DFT results

Within r2SCAN+SOC, tetragonal BaTiO3 (P4mm) is found to have a computed Eg of 2.23 eV. Measurements on it find a band gap of 3.3 eV (tetragonal).
Within PBEsol, VTi2C2N (P-3m1) (on the lattice of HfTi2C2N) is found to have a computed Eg of 0.00 eV.
zinc blende SiGe (F-43m, cubic) was studied in HSE06, where its computed Eg equals 1.08 eV. Experimentally, Si0.5Ge0.5 (alloy, amorphous) has an optical gap of 1.45 eV (film, hydrogenated a-Si,Ge:H, about 50 at.% Ge, glow discharge, Tauc plot).
Within PBE0@PBE, rhombohedral Na2BiSbO6 (R3, rhombohedral) is found to have a computed Eg of 3.91 eV.
tetragonal barium hafnium sulfide (BaHfS3) (I4/mcm, tetragonal) was studied in PBEsol, where its computed Eg equals 1.20 eV.
A sheet of In2NCl was studied in HSE06@PBE, where its computed Eg equals 1.70 eV.
monoclinic Ge4SSe2Te (Pm, monoclinic) (Pm ordering, 67% unlike pairs) was studied in rev-vdW-DF2, where its computed Eg equals 0.57 eV.
Within mBJ, tetragonal scandium niobate (ScNbO4) (P-4m2, tetragonal) (under 12 GPa pressure) is found to have a computed Eg of 2.88 eV. In experiments on ScNbO4 (monoclinic wolframite-type, P2/c) at ambient pressure, the band gap is 4.8 eV (powder, UV-vis diffuse reflectance).
Within r2SCAN, rhombohedral Ge3Si2 (R-3m, rhombohedral) (-1.2% (0001) biaxial strain) is found to have a computed Eg of 0.49 eV. When Si0.4Ge0.6 (alloy, amorphous) is measured, the optical gap is 1.41 eV (film, hydrogenated alloy).
triclinic Si9Ge3N16 (P1, triclinic) (-0.5% (100) biaxial strain) was studied in PBE, where its computed Eg equals 3.84 eV.
Within PBE+D3(BJ), trigonal Zn2STe (P3m1, trigonal) is found to have a computed Eg of 0.24 eV. In the lab, ZnS0.5Te0.5 (alloy) shows a band gap of 2.36 eV.
antifluorite potassium monoxide (uniaxial [111] strain of -0.8%) was studied in PBEsol, where its computed Eg equals 1.85 eV.